DFT results

HSE12s predicts that a (110) slab of F6Fr3Ir (Fm-3m, no. 225) (6.8 Å thick film) (remark: doubtful: the cells may differ in a second way, such as a distortion that only some of them made, so their differences needn't come from the stated change) has an E_vac − E_VBM of 4.73 eV.
r²SCAN+SOC gives the (11-20) surface of Ba2AgAuAs2 (P-6m2) (4.5 Å film) an E_vac − E_VBM of 3.26 eV.
DFT-HSE06 gives a freestanding sheet of ordered PtSe1.5Te0.5 (P2/m, no. 10) (1-layer-thick film) (remark: doubtful: this k-mesh is coarse for a metal) an E_vac − E_VBM of 5.59 eV.
DFT-PBEsol gives a sheet of ZrTiSnS6 an E_vac − E_VBM of 6.38 eV.
DFT-r2SCAN predicts that a (001) slab of InO3Rh perovskite (7.9 Å thick film) has an E_vac − E_VBM of 5.21 eV.
HSEsol gives a (010) surface slab of BaPZn (around 12 Å in thickness, indices relative to the ordered structure's axes) (remark: doubtful: this k-mesh is coarse for a metal) an E_vac − E_VBM of 3.11 eV.
DFT (LDA) gives a freestanding sheet of germanium(II) sulfide (GeS) (P3m1, no. 156) (1-layer-thick film) (remark: doubtful) an E_vac − E_VBM of 6.72 eV. Measurements on GeS (orthorhombic (GeS-type, Pnma)) find an ionisation energy of 5.7 eV (photoemission).
rVV10 gives a sheet of Pd2Se3 (Cmcm) (1 layer) an E_vac − E_VBM of 4.87 eV.
DFT-PBEsol predicts that a (100) film of AgZnVO4 (about 8 Å thick, with Se for the outermost O) has an E_vac − E_VBM of 5.64 eV.
vdW-DF3-opt1 gives a (010) slab of CGe2Si2 (Cm, no. 8) (3.6 Å thick film) an E_vac − E_VBM of 4.98 eV.
HISS gives a freestanding sheet of Br6CdV2 an E_vac − E_VBM of 7.48 eV.
r²SCAN+rVV10 gives a (101) slab of AlGaSe4Sr (P4/nbm, no. 125) (12.0 Å thick film) an E_vac − E_VBM of 6.00 eV.
HSEsol predicts that a (001) slab of lanthanum orthotantalate (LaTaO4) (I41/a, no. 88) (11.5 Å thick film) has an E_vac − E_VBM of 7.97 eV.
DFT-PBEsol predicts that the (11-20) surface of Ga4BAs3Sb2 (R3m) (4.0 Å film) has an E_vac − E_VBM of 5.08 eV.
DFT-r2SCAN gives the (100) surface of Mg2HgZn2Te5 (Imm2) (6.7 Å film) an E_vac − E_VBM of 5.54 eV.
vdW-DF predicts that a (100) slab of Li2O6RuSn (Pnn2, no. 34) (9.8 Å thick film) has an E_vac − E_VBM of 6.17 eV.
DFT-HSE06 gives a (11-20) slab of As4BGa4Sb (R3m, no. 160) (5.9 Å thick film) an E_vac − E_VBM of 5.09 eV.
rVV10 predicts that a freestanding sheet of chromic iodide (CrI3) (R-3, no. 148) (2-layer-thick film) has an E_vac − E_VBM of 5.84 eV.
DFT-r2SCAN predicts that a (100) slab of Al2AsGaSb2 (I-4m2, no. 119) (8.5 Å thick film) has an E_vac − E_VBM of 4.99 eV.
mBEEF predicts that a (010) slab of GaIn2P2Sb (Imm2, no. 44) (6.3 Å thick film) has an E_vac − E_VBM of 4.86 eV.
DFT (LDA) gives a freestanding sheet of ordered GaSe0.5S0.5 (R3m, no. 160) (2-layer-thick film) (remark: doubtful) an E_vac − E_VBM of 5.61 eV.
DFT-HSE06 predicts that a (11-20) slab of Cd2S2SeSn (P3m1, no. 156) (7.9 Å thick film) has an E_vac − E_VBM of 4.97 eV.
HSE12 gives a freestanding sheet of HfS6SnZr (R3, no. 146) (1-layer-thick film) an E_vac − E_VBM of 7.49 eV.
r²SCAN+D4 predicts that the (010) surface of MgHgZnTe3 (Cm) (6.7 Å film) has an E_vac − E_VBM of 5.47 eV.
r²SCAN+rVV10 predicts that a freestanding sheet of magnesium wolframate (MgWO4) (C2/c, no. 15) (2-layer-thick film) has an E_vac − E_VBM of 8.72 eV.
DFT-PBEsol gives a (100) slab of BeHgS2 (Pna21, no. 33) (9.6 Å thick film) an E_vac − E_VBM of 6.07 eV.
DFT-PBEsol gives the (10-10) surface of Rb2LiCrI6 (P-3m1) (6.8 Å film) an E_vac − E_VBM of 5.23 eV.
DFT-r2SCAN predicts that a (110) slab of As4BiLa5 (I4/mmm, no. 139) (9.3 Å thick film) has an E_vac − E_VBM of 3.73 eV.
DFT-r2SCAN predicts that the (001) surface of SrSeO4 (I41/a) (6.1 Å film) has an E_vac − E_VBM of 7.48 eV.
TASK predicts that a freestanding sheet of BrO2U has an E_vac − E_VBM of 5.81 eV.
DFT-HSE06 predicts that the (001) surface of Bi2O2Se (C2/c) (5.7 Å film) has an E_vac − E_VBM of 6.60 eV. Experimentally, Bi2O2Se (I4/mmm) has an ionisation energy of 5.1 eV (n-type, valence band level).
DFT (LDA) predicts that a freestanding sheet of HfS9SeSn4 (Cm, no. 8) (1-layer-thick film) has an E_vac − E_VBM of 6.20 eV.